According to HSE, TaScMg2O6 [R3, No. 146] has a computed energy gap of 6.15 eV. According to HSE, Cs2NaH [R-3m] has a computed energy gap of 0.00 eV. At the GW (G₀W₀@r²SCAN) level, SnPtPrLi [F-43m, No. 216] (start: r²SCAN) (remark: 4f levels left out) shows a computed energy gap of 0.86 eV. According to r²SCAN+U, FeNiMg2O4 [Imma, No. 74] has a computed energy gap of 1.98 eV. According to GGA-PBE, Nb2PuSi2Sb2 [I4/mmm, No. 139] has a computed energy gap of 0.00 eV. At the HSE level, Lu2C3N6 [R32, No. 155] shows a computed energy gap of 4.92 eV. According to HSE, NbAg2KS4 [I-42m, No. 121] has a computed energy gap of 1.10 eV. At the GW (G₀W₀@r²SCAN) level, InRbH2 [Cmcm, No. 63] (start: r²SCAN) shows a computed energy gap of 1.96 eV. According to HSE, Ca2SiS4 [Ama2] has a computed energy gap of 4.19 eV. According to HSE, GaLuI [P-3m1, No. 164] has a computed energy gap of 0.00 eV. At the HSEsol level, Ra2SbBr [Fm-3m, No. 225] shows a computed energy gap of 1.64 eV. According to HSE, K2Ga2O(BO3)2 [P321] has a computed energy gap of 5.66 eV. In experiments on MgCsCl3 (P63/mmc), the band gap is 8.5 eV. According to GW (G₀W₀@r²SCAN), MgCsCl3 [P63/mmc, No. 194] has a computed energy gap of 8.58 eV. At the r²SCAN+rVV10 level, MnSbS2Br [C2/m, No. 12] shows a computed energy gap of 1.52 eV. At the HSE level, AlKH3 [R-3m, No. 166] shows a computed energy gap of 4.08 eV. In experiments on EuSe (Fm-3m), the band gap is 1.8 eV (298 K). According to HSE, B1 EuSe has a computed energy gap of 0.95 eV. According to HSE, KBS2 [C2/c, No. 15] has a computed energy gap of 3.63 eV. According to G0W0 with spin-orbit coupling, TlPbBiF6 [Imm2] has a computed energy gap of 5.81 eV. At the HSE level, AgKCl2 [I41/amd, No. 141] shows a computed energy gap of 3.88 eV. According to GGA-PBE, Hg3Cs2I8 [Cm, No. 8] has a computed energy gap of 1.81 eV. According to r²SCAN, CrH [P63/mmc, No. 194] has a computed energy gap of 0.00 eV. Measurements on Ge2Sb2Te5 (amorphous) find an optical gap of 0.7 eV (approximate). At the HSE level, Ge2Sb2Te5 [P3m1] shows a computed energy gap of 0.33 eV. At the HSE level, NaTlTeSe2 [Cmc21] shows a computed energy gap of 0.98 eV. At the GGA-PBE level, TaAgSiO5 [C2/c, No. 15] shows a computed energy gap of 2.63 eV.